Simulation summary

Crystal; Space group; Case; Theory; Remark; Result; expt.
ordered SnS1.5Se0.5; C2/m; -; r²SCAN+D3(BJ); -; V/N 24 A^3/atom; -
SnGeO4; P21/c; (010) surface, 4.6 Å film; HSE03; -; calculated minimum direct band gap 3.364 eV; -
TiPtSi2; Pmn21; -; GGA-PBEsol; -; electronic DOS in a window of about ±0.2 eV centered on the Fermi energy 0.427 states/eV per atom; -
NiAs-type CrSb; P63/mmc; (11-20) surface, 8.0 Å thin film; DFT-LDA; -; "electronic DOS in a window of about ±0.4 eV centered on the Fermi energy 0.627 states/eV per atom; spin polarisation of the electronic states near the Fermi level 42.40 %; largest single-site spin moment (m_max) 3.749 Bohr magnetons"; -
WCr2P3; P-6m2; neutral W antisite on the Cr site (W(Cr)), 24-atom supercell, elemental reference states; r2SCAN meta-GGA; doubtful: it includes the strain energy of another functional's geometry; ΔEf 0.3 eV; -
ordered Ga0.5Al0.5P; R3m; Ge-on-Al substitution (Ge(Al)), on 1 of 7 sublattice sites; GGA-PBE; -; "lattice parameter a 3.903 Å; cell length c 19.06 Å; mean dopant-site bond length (CN = 4) 2.428 Å; relative change in volume per atom 0.410 %"; -
In5GaTe2Se4; -; sheet; AM05; -; E_mix (reference: In5GaSe6 and In5GaTe6 sheets of the same type) 9.402 meV atom⁻¹; -
LaLu5ScAlO12; Cm; -; GGA-PBE; doubtful: it includes the strain energy of another functional's geometry; formation energy referenced to the Cm phases of LaLu5Al2O12 and LaLu5Sc2O12 20.48 meV atom⁻¹; -
C49 TiSi2; -; (001) surface, 7.2 Å thin film; GGA-PBE; -; E_vac − EF 4.4 eV; TiSi2 (Fddd): work function = 4 eV (approximate mid-value of reported values)
ordered Cs0.5K0.5; P4/mmm; (110) surface, 12.2 Å thin film; PBEsol+D3(BJ); -; specific surface energy 0.1 J m-2; -
InGa4AlP6; R3; -; r2SCAN meta-GGA; -; "lattice parameter a 6.753 Å; cell length c 19.28 Å"; -
3C-AlN; -; (110) surface, 15.5 Å thin film; r2SCAN meta-GGA; -; calculated minimum direct band gap 3.541 eV; AlN (F-43m): smallest direct gap = 5.93 eV (film, spectroscopic ellipsometry)
MgPb; Pmma; (100) surface, 10.7 Å thin film; r2SCAN meta-GGA; doubtful; electronic DOS in a window of about ±0.2 eV centered on the Fermi energy 0.417 states/eV per atom; -
ordered InSe0.5S0.5; P3m1; atomically thin sheet, 2L; PBE+D3(BJ); -; cleavage energy Ecl 0.3 J m-2; -
Pb3SnSeTe3; P4/mmm; -; GGA-PBE; -; minimum optical phonon frequency ω_min at the Γ point (imaginary modes negative) -45.68 1/cm; -
KYS2; R-3m; (11-20) surface, 10.1 Å thin film; revPBE; -; conduction band minimum below the vacuum level 2.2 eV; -
Y2Se3; R-3m; atomically thin sheet, 2L; HSE03; -; VBM depth below vacuum 6.9 eV; -
delta-MoN; P63mc; Sn-on-Mo substitution (Sn(Mo)) (site 2 of 2), on 1 of 16 sublattice sites; r2SCAN meta-GGA; -; electronic DOS in a window of about ±0.4 eV centered on the Fermi energy 0.417 states/eV per atom; -
Sc2GeSiO7; Cm; -; GGA-PBEsol; doubtful; hole eff. mass (directional harmonic avg.) 2.775 m₀; -
Al; -; thin film exposing the (0001) face, thickness ≈ 12 Å, Ge substituted for the outermost Al; revPBE; -; E_vac − EF 4.0 eV; -
TiWGe2Si2; F222; -; GGA-PBEsol; -; electronic DOS in a window of about ±0.4 eV centered on the Fermi energy 0.398 states/eV per atom; -
Sr2ZrTiO6; I4/m; Nb substituting for Zr, 1 in 4; GGA-PBEsol; -; substitutional energy 2.0 eV; -
ordered PbZr0.5Ti0.5O3; Pm; neutral interstitial H atom (H(i)), 30-atom supercell, elemental reference states; GGA-PBEsol; doubtful; ΔEf 1.0 eV; -
B3 AlAs; -; -; MS2; -; V/N 23 A^3/atom; volume = 22.67 Å³/atom (diffraction)